{"formula": "AlInSc₂O₆", "sg": "R3, rhombohedral", "xc": "DFT (PBEsol)", "theoretical bandgap energy [eV]": 3.87}
{"formula": "rutile-type CaBr₂", "xc": "HSE06@PBE", "theoretical bandgap energy [eV]": 5.69}
{"formula": "Al₃GaIn₂N₆", "sg": "Cm, monoclinic", "xc": "AM05", "theoretical bandgap energy [eV]": 1.65}
{"formula": "HgCdSSe", "sg": "R3m, rhombohedral", "xc": "LDA (VWN)", "theoretical bandgap energy [eV]": 0.00}
{"formula": "Zr2Ir", "sg": "I4/mcm", "case": "+1% biaxial strain in the (001) plane", "lab value": "unstrained Zr2Ir (I4/mcm): band gap = 0 eV (a metal, no gap)", "xc": "DFT-LDA", "theoretical bandgap energy [eV]": 0.00}
{"formula": "CdPbF₄", "sg": "P4/mmm, tetragonal", "xc": "HSE06@PBE", "theoretical bandgap energy [eV]": 4.38}
{"formula": "InCuAuLi", "sg": "F4̄3m, cubic", "xc": "DFT (PBEsol)", "theoretical bandgap energy [eV]": 0.00}
{"formula": "sellaite (MgF₂)", "case": "under biaxial strain of -1.2% in the (001) plane", "lab value": "unstrained MgF2 (P42/mnm): band gap = 12.0 eV", "xc": "mBJ", "theoretical bandgap energy [eV]": 10.95}
{"formula": "marcasite-type OsP2", "sg": "Pnnm", "case": "+1.6% uniaxial strain along [010], other dimensions held", "lab value": "unstrained OsP2 (Pnnm): band gap = 1.13 eV (powder, 298 K, diffuse reflectance)", "xc": "GW (G0W0 from PBE)", "theoretical bandgap energy [eV]": 0.98}
{"formula": "ordered ZnS₀.₇₅Se₀.₂₅", "sg": "P3m1, trigonal", "xc": "DFT (PBE)", "theoretical bandgap energy [eV]": 1.83}
{"formula": "InI", "sg": "Cmcm, orthorhombic", "xc": "HSE06@PBE", "theoretical bandgap energy [eV]": 1.66}
{"formula": "Mo4S4SeTe3", "sg": "Pm", "xc": "r2SCAN meta-GGA", "theoretical bandgap energy [eV]": 0.87}
{"formula": "HfWSiPd", "sg": "Pmmm", "case": "at 10 GPa", "xc": "AM05", "theoretical bandgap energy [eV]": 0.00}
{"formula": "monoclinic Fe₃Se₄", "sg": "C2/m, monoclinic", "case": "AFM, alternating (010) planes", "lab value": "Fe3Se4 (C2/m): band gap = 0 eV (metallic, no gap)", "xc": "HSE06 hybrid DFT", "theoretical bandgap energy [eV]": 0.00}
{"formula": "ZrS₂", "case": "free-standing 2D crystal", "xc": "DFT (PBE)", "theoretical bandgap energy [eV]": 1.19}
{"formula": "MgTi2O4", "sg": "Fd-3m", "case": "-0.8% biaxial strain in the (001) plane", "xc": "DFT (PBE)", "theoretical bandgap energy [eV]": 0.00}